Sn2Ge3Se2Te3 in Cm, No. 8
functional: GGA-PBEsol
volume: 26.5 Å³/atom

C54 TiSi2
functional: GGA-PBEsol
volume: 13.8 Å³/atom
expt.: volume 14.14 Å³/atom (diffraction)

β-Si3N4, (0001) slab, 5.9 Å thick
functional: GGA-PBE
surface energy: 2.54 J/m2
expt.: Si3N4 (phase not stated): mean surface energy 1.8 J/m² (clean powder)

PdNiGe2 in Pmn2_1, No. 31
functional: GGA-PBEsol
density of states within about 0.4 eV of the Fermi level: 0.321 states/eV per atom